DFT-HSE06 run on HgS [P3221, trigonal] finished: computed E_gap = 2.80 eV [experimental value: band gap 2.1 eV (cinnabar (alpha), direct)]
vdW-DF2 run on Ba3ZrSn2O9 [Pmm2], on the lattice of Ba3ZrTi2O9 finished: computed E_gap = 1.97 eV
B3LYP run on Zr2TiGeO8 [Cm], at 5 GPa finished: computed E_gap = 5.13 eV
CHGNet 0.3.0 (machine-learned potential) run on V3S4 [P63/m, hexagonal], +0.8% [11-20] uniaxial strain finished: cell volume per atom = 16.7 Å³/atom [experimental value: unstrained V3S4 (P63/m): volume 16.89 Å³/atom (100 K, diffraction)]
DFT-PBEsol run on TiNbO4 [P-4m2], at 6 GPa finished: ΔV/V0 = -3.186 %
DFT-HSE06 run on Sn2ZrTiO6 [Pmm2], on the lattice of Pb2ZrTiO6 finished: computed E_gap = 2.63 eV
DFT-PBE run on ZrHf2SiO8 [Cm, monoclinic], at 2.5 gigapascals finished: maximum distance from Si to its first-shell neighbors = 1.848 angstrom, ΔV/V0 = -4.632 %
DFT-r2SCAN run on MgAl2H8, sheet finished: electron affinity (EA) = 2.80 eV
DFT-PBE run on Ti2CaBaO6 [Pmm2, orthorhombic] finished: lattice parameter a = 3.868 angstrom, lattice parameter b = 7.760 angstrom, density ρ = 4.660 g/cm3, mean NN distance = 2.018 angstrom
DFT-PBEsol run on Ga3LuO6 [Cm, monoclinic] finished: E_f = -2.33 eV/atom
rev-vdW-DF2 run on Nb4TaN5 [Cm, monoclinic], ε_biax = -1.5% in the (001) plane finished: density of electronic states g(E) within roughly 0.2 eV on either side of the Fermi level = 0.109 states/eV per atom
DFT-PBE run on ZrHfO4 [Pmmn, orthorhombic], +2% [010] uniaxial strain finished: lattice parameter a = 3.680 angstrom, lattice parameter b = 3.565 angstrom, unit-cell edge length c = 10.48 angstrom, density ρ = 8.057 g/cm3, mean NN distance = 2.075 angstrom, distance from zirconium to the closest atom in its first coordination shell = 2.066 angstrom
DFT-PBEsol run on Al4CoLa [Pmma, orthorhombic], uniaxial ε_[001] = -2.4%, ε⊥ = 0 finished: density of electronic states g(E) within roughly 0.4 eV on either side of the Fermi level = 0.296 states/eV per atom, strain energy = 5.648 meV/atom, uniaxial tensile stress (negative in compression) = -4.365 GPa
DFT-PBE run on Co3PdSi8 [Cmmm], on the lattice of Co3NiSi8 finished: density of electronic states g(E) within roughly 0.4 eV on either side of the Fermi level = 0.253 states/eV per atom
DFT-PBEsol run on Al9WTi2 [P4/mmm, tetragonal], -0.8% [001] uniaxial strain finished: lattice parameter a = 3.971 angstrom, unit-cell edge length c = 11.60 angstrom, density ρ = 4.743 g/cm3, mean NN distance = 2.751 angstrom, distance from aluminum to the closest atom in its first coordination shell = 2.726 angstrom, maximum distance from Al to its first-shell neighbors = 2.814 angstrom
r2SCAN+D3(BJ) run on ZnSnO2 [P4/nmm] (remark: doubtful: it includes the strain energy of another functional's geometry) finished: E_f = -1.35 eV/atom
HSE06@PBE run on Mg2Zn3O5 [Cm], +0.5% uniaxial strain along [100] finished: computed smallest valence-to-conduction band gap at the same k-point = 3.469 eV [experimental value: Zn0.6Mg0.4O (alloy, wurtzite, P63mc): optical gap 4.35 eV (film, 298 K, direct-gap plot, excitonic edge, barrier layer, optical transmittance)]
DFT-r2SCAN run on D023 Al3Zr (remark: doubtful: it includes the strain energy of another functional's geometry) finished: E_f = -0.53 eV/atom [experimental value: formation enthalpy -0.5079 eV/atom (Knudsen effusion)]
DFT-PBEsol run on Nb3TaAsP3 [Cm, monoclinic], (001)-plane biaxial strain: +3%, cell clamped out of plane (remark: doubtful) finished: density of electronic states g(E) within roughly 0.2 eV on either side of the Fermi level = 0.157 states/eV per atom
DFT (LDA) run on GeBiSb3Te7 [P3m1, trigonal], ε_biax = -4.5% in the (11-20) plane finished: cell volume per atom = 28.8 Å³/atom
CHGNet 0.3.0 (machine-learned potential) run on GaIn3N4 [Pm, monoclinic], [010]–[100] shear strain: +1.2% (remark: without LO-TO splitting) finished: top zone-centre optical mode = 504 cm⁻¹
DFT-r2SCAN run on Ga2NP [P3m1] finished: cell volume per atom = 15.6 Å³/atom
DFT-PBE run on Rh2O3(II)-type Ga2O3 finished: computed E_gap = 2.09 eV [experimental value: Ga2O3 (monoclinic, C2/m): band gap 4.9 eV]
PET-MAD-S 1.6 (machine-learned potential) run on NbInCs4Br12 [R-3m, rhombohedral], +1.6% [11-20] uniaxial strain finished: cell volume per atom = 36.1 Å³/atom
DFT-PBE run on PtAu [Pm-3m] finished: density of electronic states g(E) within roughly 0.2 eV on either side of the Fermi level = 0.759 states/eV per atom, Fermi velocity averaged over the Fermi surface = 4.251 10⁵ m/s, Hill-averaged shear modulus GH = 29.07 GPa, Young's modulus E in the Hill approximation = 82.89 GPa, energy relative to the P-6m2 phase = 73.61 meV/atom, Poisson's ratio νH in the Hill approximation = 0.426
DFT-PBE run on Ti2HfGeO8 [Cm, monoclinic] finished: lattice parameter a = 10.68 angstrom, lattice parameter b = 3.858 angstrom, unit-cell edge length c = 7.654 angstrom, density ρ = 5.366 g/cm3, mean NN distance = 1.943 angstrom, β (conventional cell) = 111.3 °
DFT-PBEsol run on TiLaKO4 [P4/nmm, tetragonal] (remark: without LO-TO splitting) finished: top zone-centre optical mode = 863 cm⁻¹
PET-OMat-S (machine-learned potential) run on AgAuPt2 [P2/m, monoclinic], ε_biax = -0.75% in the (001) plane finished: strain energy = 1.772 meV/atom, average in-plane stress (σxx + σyy)/2 (tensile > 0) = -2.346 GPa
PET-OMAD-S (machine-learned potential) run on Zr4SiC [Imma, orthorhombic] (remark: without LO-TO splitting) finished: top zone-centre optical mode = 546 cm⁻¹
DFT (LDA) run on InAl2AsBi2 [Cm, monoclinic], in the InAl2AsSb2 lattice finished: computed E_gap = 0.00 eV
DFT-PBEsol run on Pb2O3 [Cmcm, orthorhombic], +1% [100] uniaxial strain finished: CBM effective mass = 0.50 mₑ
DFT-HSE06 run on anatase-type SnO2 finished: computed smallest valence-to-conduction band gap at the same k-point = 3.656 eV [experimental value: SnO2 (P42/mnm): band gap 3.6 eV (n-type)]